Task: estimate the LDA result for trigonal aluminum indium antimonide Al<sub>5</sub>InSb<sub>6</sub> in #157 (-2% biaxial strain parallel to (0001)).
Answer: lowest optical phonon at the zone centre (negative if imaginary) 39.66 cm⁻¹

Task: estimate the PET-MAD-S 1.6 (machine-learned potential) result for orthorhombic Ta<sub>3</sub>Al<sub>5</sub> intermetallic in #47.
Answer: lowest optical phonon at the zone centre (negative if imaginary) 106.3 cm⁻¹

Task: estimate the GFN1-xTB (tight binding) result for rhombohedral AlB<sub>5</sub>N<sub>6</sub> in #155 (+2% biaxial strain parallel to (0001)).
Answer: electron effective mass 1.28 electron masses

Task: estimate the Tersoff (force field) result for hexagonal SiO<sub>2</sub> in #182 (at p = 6 GPa) (remark: without LO-TO splitting).
Answer: highest zone-center phonon 1316 cm⁻¹
In experiments on SiO2 (rutile (stishovite), P42/mnm) at ambient pressure, the highest zone-centre phonon is 967 cm⁻¹ (Raman scattering).

Q: What does PBEsol give for L21 Cu<sub>2</sub>NiSn?
A: The lattice constant a is 5.976 Å, the density is 9.474 g/cm³ and the mean distance to the nearest neighbour is 2.588 Å.
As measured, it has a = 5.966 Å.

Task: estimate the GFN1-xTB (tight binding) result for triclinic GeSnSi<sub>4</sub>N<sub>8</sub> in #1 (+2.4% [100] uniaxial strain).
Answer: electron effective mass 0.73 electron masses

Q: What does PBEsol give for tetragonal lead tin titanium oxide Pb<sub>2</sub>SnTiO<sub>6</sub> in #123 (at p = 9 GPa)?
A: The lattice constant a is 5.561 Å, the lattice constant c is 3.952 Å, the density is 9.200 g/cm³, the mean distance to the nearest neighbour is 2.107 Å, the shortest distance from Sn to its first shell of neighbours is 1.976 Å and the longest distance from Sn to its first shell of neighbours is 2.016 Å.

Task: estimate the PBE+D4 result for Ga3Al2As5 in R3m.
Answer: electron effective mass 0.06 electron masses